Simulation summary

In₂Al₃NP₄ (No. 160) was studied in r2SCAN, where its mean atomic volume equals 20.3 Å^3/atom.

rocksalt titanium monocarbide (at 3 GPa) was studied in revTPSS, where its mean atomic volume equals 10.0 Å^3/atom. In the lab, TiC (Fm-3m) at ambient pressure shows a volume of 10.13 Å³/atom (diffraction).

Within PW91, hafnium indium carbide MAX phase (No. 194) is found to have a mean atomic volume of 17.8 Å^3/atom.

ordered InP₀.₅As₀.₅ (No. 160) was studied in r²SCAN+D3(BJ), where its mean atomic volume equals 26.7 Å^3/atom.

Within r2SCAN, ordered Mg₀.₅Zn₀.₅O (No. 166) is found to have a mean atomic volume of 9.5 Å^3/atom.

β-trisilicon tetranitride (started as P63/m) was studied in PBEsol+D3, where its mean atomic volume equals 10.5 Å^3/atom. When it is measured, the volume is 10.42 Å³/atom (diffraction).

vacancy-ordered double perovskite caesium hexachloroplatinate was studied in PBEsol, where its mean atomic volume equals 29.3 Å^3/atom. Experimentally, it has a volume of 29.35 Å³/atom (diffraction).

powellite (calcium molybdenum oxide) was studied in PET-OMat-S (machine-learned potential), where its mean atomic volume equals 13.4 Å^3/atom. As measured, it has a volume of 12.98 Å³/atom (diffraction).

Within PET-OMat-S (machine-learned potential), Pt₄Ni₂Ge₂Si (No. 38) is found to have a mean atomic volume of 14.5 Å^3/atom.

Within PBEsol, ordered Si₀.₅Ge₀.₂₅Sn₀.₂₅ (No. 115) (-0.5% biaxial strain in the (110) plane) is found to have a mean atomic volume of 23.9 Å^3/atom.

trisodium vanadate (No. 121) was studied in r2SCAN, where its mean atomic volume equals 14.7 Å^3/atom.

CoNiGeSi (P21) (+2% biaxial strain in the (001) plane) was studied in PET-OMat-S (machine-learned potential), where its mean atomic volume equals 12.2 Å^3/atom.

Within PBEsol, TaNb₃CN₃ (No. 25) is found to have a mean atomic volume of 10.8 Å^3/atom.

Within PBEsol, ordered Hf₀.₂₅Zr₀.₂₅Ti₀.₅O₂ (No. 89) is found to have a mean atomic volume of 10.3 Å^3/atom.

Within LDA, the platinum gold cobalt silicide PtAu₂CoSi₄ (No. 6) is found to have a mean atomic volume of 14.7 Å^3/atom.

Within PBE, ordered Ba₀.₅Sr₀.₅ZrO₃ (No. 63) (+0.8% biaxial strain in the (001) plane) is found to have a mean atomic volume of 14.8 Å^3/atom.

intermetallic MnCo₃ (No. 10) was studied in MEAM (force field), where its mean atomic volume equals 11.2 Å^3/atom.

zinc-blende AlAs (F-43m) (+1% biaxial strain in the (111) plane) was studied in PBEsol, where its mean atomic volume equals 23.3 Å^3/atom. Experiment gives unstrained AlAs (F-43m) a volume of 22.67 Å³/atom (diffraction).

Within SevenNet-l3i5 (machine-learned potential), K₂S₂O₄ClF (No. 6) (-3% uniaxial strain along [100]) is found to have a mean atomic volume of 21.3 Å^3/atom.

Within MACE-MPA-0 (machine-learned potential), the zirconium tantalum carbide Zr₂Ta₃C₅ (No. 166) (-2.4% biaxial strain in the (0001) plane) is found to have a mean atomic volume of 11.5 Å^3/atom.

Pb2SSe (R-3m) was studied in r2SCAN, where its mean atomic volume equals 27.8 Å^3/atom.

Within PET-OMat-S (machine-learned potential), intermetallic Ta₂WMo₂ (No. 107) (-0.75% biaxial strain in the (001) plane) is found to have a mean atomic volume of 16.6 Å^3/atom.

the strontium titanium ruthenium oxide Sr₂TiRuO₆ (No. 87) (+0.5% biaxial strain in the (001) plane) was studied in PBE, where its mean atomic volume equals 12.4 Å^3/atom.

dipalladium silicide (No. 194) (at 6 GPa) was studied in PBEsol, where its mean atomic volume equals 13.5 Å^3/atom. Experimentally, Pd2Si (P-62m) at ambient pressure has a volume of 13.94 Å³/atom (diffraction).

NaCl-type sodium hydride (+2.4% uniaxial strain along [001]) was studied in PBE+D3(BJ), where its mean atomic volume equals 13.4 Å^3/atom. In experiments on unstrained NaH (Fm-3m), the volume is 14.53 Å³/atom (diffraction).

Within PBEsol, defect chalcopyrite mercury gallium sulfide (+0.5% biaxial strain in the (001) plane) is found to have a mean atomic volume of 22.3 Å^3/atom. When unstrained HgGa2S4 (I-4) is measured, the volume is 22.21 Å³/atom (diffraction).

BaSrNiWO6 (F-43m) (-1.6% uniaxial strain along [001]) was studied in r2SCAN, where its mean atomic volume equals 12.7 Å^3/atom.

Zn₇S₄Se₃ (No. 160) (+1.6% biaxial strain in the (0001) plane) was studied in Stillinger-Weber (force field), where its mean atomic volume equals 21.5 Å^3/atom.

Within SevenNet-l3i5+D3(BJ) (machine-learned potential), ordered Mg₀.₈Zn₀.₂O (No. 166) (+3% biaxial strain in the (10-10) plane) is found to have a mean atomic volume of 9.8 Å^3/atom.

GaB₇N₈ (No. 44) was studied in r²SCAN+D3(BJ), where its mean atomic volume equals 9.7 Å^3/atom.

Within PBEsol, Sc3In2N5 (R-3m) (+2% uniaxial strain along [0001]) is found to have a mean atomic volume of 11.9 Å^3/atom.

Within PBEsol, VTa2NbO8 (Cmm2) is found to have a mean atomic volume of 11.4 Å^3/atom.